According to MS1, orthorhombic Ca2Cu4SiGeS8 [#38] has a calculated band gap of 1.72 eV. According to rev-vdW-DF2, monoclinic In6Sn3Te11Se [#8] has a calculated band gap of 0.00 eV. According to DFT-HSE06, hexagonal InSH [#187] has a calculated band gap of 0.00 eV. According to DFT-HSE06, hexagonal K2Cs4SbP [#187] has a calculated band gap of 0.70 eV. When MgMoO4 (C2/m) is measured, the optical gap is 4.97 eV (the energy at which the edge's Urbach tails converge, from 100 to 500 K, by optical absorption, on a single crystal). According to r2SCANh, β-magnesium molybdate [#12] (uniaxially strained by +4.5% along [100]) has a calculated band gap of 5.02 eV. At the vdW-DF level, trigonal Ta3NaK2O9 [#164] ((0001)-plane biaxial strain: -1.6%) shows a calculated band gap of 2.21 eV. At the DFT-HSE06 level, CdGeTeO6 [P312] shows a calculated band gap of 3.86 eV. According to DFT-r2SCAN, cubic PdPt7 [#225] ((001)-plane biaxial strain: +1.5%) has a calculated band gap of 0.00 eV. At the DFT-HSE06 level, Ba2Sc2Sn2O [I4/mmm] (on the lattice of Ba2Y2Sn2O) shows a calculated band gap of 0.00 eV. At the DFT-HSE06 level, rhombohedral NiCo3Pt [#160] (uniaxially strained by +1.5% along [010]) shows a calculated band gap of 0.00 eV. At the DFT (LDA) level, Ba2MgSO6 [Fm-3m] (on the lattice of Sr2MgSO6) shows a calculated band gap of 2.70 eV. According to DFT-HSE06, NiAuPd3Al [P-6m2] (on the lattice of NiAuPd3In) has a calculated band gap of 0.00 eV. At the HSE06+D3 level, C6H6N2O2 [Pna21] (at 2 GPa) shows a calculated band gap of 3.79 eV. According to evGW@r2SCAN, tetragonal Au2K3Br5 [#139] has a calculated band gap of 1.47 eV. At the DD-RSH-CAM level, tetragonal CaSrF4 [#123] shows a calculated band gap of 13.11 eV. At the DFT-HSE06 level, KTi2NbO6 [C2/m] shows a calculated band gap of 1.40 eV. In the lab, C (diamond, Fd-3m) shows a band gap of 5.5 eV (300 K). At the DFT-HSE06 level, rhombohedral carbon (C) [#166] shows a calculated band gap of 0.00 eV. According to DFT-HSE06, triclinic GaAlZn2Ag2Se6 [#1] (uniaxially strained by -1.5% along [010]) has a calculated band gap of 1.30 eV. At the DFT-HSE06 level, rhombohedral In4ZnAs4S [#160] shows a calculated band gap of 0.58 eV. According to vdW-DF2, trigonal NiCo6Ge4 [#156] has a calculated band gap of 0.00 eV. At the DFT-PBEsol level, hexagonal La2MgN [#194] shows a calculated band gap of 0.00 eV. At the DFT-HSE06 level, orthorhombic Ge3Pb5 [#42] shows a calculated band gap of 0.00 eV. At the AM05 level, trigonal Mn4WTi [#164] shows a calculated band gap of 0.00 eV. According to r2SCAN+SOC, tetragonal BiGa2Ir4Nb4Sb [#82] (applied [110]–[001] shear of +2.25%) has a calculated band gap of 0.63 eV. According to HSE12+SOC, orthorhombic Ga2ZnCu [#63] ((010)-plane biaxial strain: -2%) has a calculated band gap of 0.00 eV. According to DFT (LDA), trigonal W3NbS3Se5 [#156] (at 1 GPa) has a calculated band gap of 0.00 eV. According to DFT-HSE06, orthorhombic Zr2LaGe [#63] has a calculated band gap of 0.00 eV. According to AM05, Y4Hf3Si3O18 [Cm] has a calculated band gap of 3.89 eV. According to GAM, trigonal RhCrF6 [#163] (at the lattice parameters of CuRhF6) has a calculated band gap of 0.84 eV. According to DFT-PBEsol, monoclinic W3HfC2N2 [#12] has a calculated band gap of 0.00 eV. According to DFT-HSE06, rhombohedral GaNi2BiO6 [#146] has a calculated band gap of 1.10 eV. In experiments on unstrained TiSn2O4 (P42/mbc), the band gap is 1.5 eV (powder, surface photovoltage spectroscopy). According to DD-RSH-CAM, tetragonal TiSn2O4 [#135] (uniaxially strained by -3% along [110]) has a calculated band gap of 2.06 eV.